When ordered In0.5Ga0.375Al0.125As in P-4m2 is calculated with DFT-PBEsol, the volume is 25.4 Å³/atom.
When BaZnPb2 intermetallic in I4/mmm (+0.5% uniaxial strain parallel to [110]) is calculated with DFT-PBEsol, the volume is 28.7 Å³/atom.
We ran MACE-MPA-0 (machine-learned potential) on TiSi3TaC5 in P3m1 and found that its volume is 11.8 Å³/atom.
We ran vdW-DF-C09 on lithium platinum hydride (Li2PtH6) in Fm-3m (-2% uniaxial strain parallel to [110]) and found that its volume is 8.0 Å³/atom.
We ran DFT-PBEsol on TiIn2AlO6 in R3 and found that its volume is 10.9 Å³/atom.
We ran DFT-HSE06 on CaCu2O3 in Pmmn (-3% uniaxial strain along [100]) and found that its volume is 12.3 Å³/atom.
We ran rigid-ion Morse (force field) on orthorhombic-I ZrO2 in Pbca (biaxially strained by -1.6% in the (001) plane) and found that its volume is 11.1 Å³/atom. Experiment gives unstrained ZrO2 (P21/c) a volume of 11.74 Å³/atom (diffraction).
When silver bismuth telluride (AgBiTe2) in P4/mmm is calculated with PET-OMAD-S (machine-learned potential), the volume is 28.5 Å³/atom. Measurements on AgBiTe2 (P-3m1) find a volume of 29.89 Å³/atom (diffraction).
We ran DFT-r2SCAN on HfMn2Zn3 intermetallic in P4/mmm (remark: not the ground state) and found that its volume is 15.4 Å³/atom.
When Zr4RhCo in I422 is calculated with DFT-PBEsol, the volume is 18.4 Å³/atom.
When Nb8Fe intermetallic in Fmmm is calculated with DFT-PBEsol, the volume is 16.6 Å³/atom.
We ran r²SCAN+rVV10+SOC on C4H6N2S2Sn in Pmmn (pressure: 2 GPa) and found that its volume is 12.1 Å³/atom. In experiments on C4H6N2S2Sn (Pmmn) at ambient pressure, the volume is 13.92 Å³/atom (174 K, diffraction).
When lithium barium silver arsenide (LiBa2AgAs2) in P-6m2 is calculated with DFT-PBEsol, the volume is 26.5 Å³/atom.
When Mg2AlSbN4 in Pmn2_1 (+0.75% uniaxial strain parallel to [001]) is calculated with DFT-HSE06, the volume is 12.5 Å³/atom.
We ran DFT-r2SCAN on ReSTe in F-43m and found that its volume is 21.7 Å³/atom. Measurements on it find a volume of 21.19 Å³/atom (diffraction).
When TiAlMo5 intermetallic in Fmm2 (pressure: 1.5 GPa) is calculated with DFT-r2SCAN, the volume is 15.5 Å³/atom.
We ran DFT-PBEsol on Cs2RbSbF6 in Fm-3m and found that its volume is 22.5 Å³/atom.
We ran SevenNet-l3i5 (machine-learned potential) on zinc selenide (ZnSe) in P6_3mc (P63mc starting geometry (form 1)) and found that its volume is 23.7 Å³/atom. As measured, ZnSe (F-43m) has a volume of 22.55 Å³/atom (diffraction).
When C8H24Cl2AgN4O8 in P-1 is calculated with r²SCAN+rVV10, the volume is 8.8 Å³/atom.
When Ta4Pt5Pd intermetallic in P4/mmm is calculated with DFT-r2SCAN, the volume is 16.0 Å³/atom.
When α-CF4 (pressure: 0.5 GPa) is calculated with r²SCAN+D3(BJ), the volume is 11.5 Å³/atom. In experiments on CF4 (C2/c) at ambient pressure, the volume is 13.32 Å³/atom (diffraction).
When aluminum antimonide (AlSb) in Cmcm is calculated with DFT-PBEsol, the volume is 23.0 Å³/atom. Experimentally, AlSb (F-43m) has a volume of 28.86 Å³/atom (diffraction).
When LaAu4Sn3 intermetallic in P4/mmm is calculated with DFT-HSE06, the volume is 23.8 Å³/atom.
We ran DFT (LDA) on Co2N in Pnnm and found that its volume is 8.6 Å³/atom. As measured, Co2N (Pnnm) has a volume of 9.52 Å³/atom (diffraction).
When FePt6Ni intermetallic in P4/mmm (biaxially strained by +2% in the (001) plane) is calculated with EAM (force field), the volume is 14.0 Å³/atom.
When Au2MnSiSe4 in I-42m is calculated with DFT-r2SCAN, the volume is 24.4 Å³/atom.
When chalcopyrite AgInSe2 (biaxially strained by +1% in the (110) plane) is calculated with LAK, the volume is 30.1 Å³/atom. In experiments on unstrained AgInSe2 (I-42d), the volume is 27.27 Å³/atom (diffraction).
When barium palladium arsenide (Ba2Pd3As3) in Immm is calculated with PET-OMat-S (machine-learned potential), the volume is 23.3 Å³/atom.
We ran rVV10 on B3N2As in R32 (biaxially strained by -1.5% in the (0001) plane) and found that its volume is 13.1 Å³/atom.
We ran PET-OMat-S (machine-learned potential) on LiCdSeH in R-3m and found that its volume is 19.4 Å³/atom.
We ran MACE-MPA-0 (machine-learned potential) on lithium aluminum tantalum oxide (LiAl2TaO6) in R-3 and found that its volume is 10.6 Å³/atom.
When SiSe2 in P6322 is calculated with DFT-HSE06, the volume is 33.8 Å³/atom. In experiments on SiSe2 (Ibam), the volume is 28.28 Å³/atom (diffraction).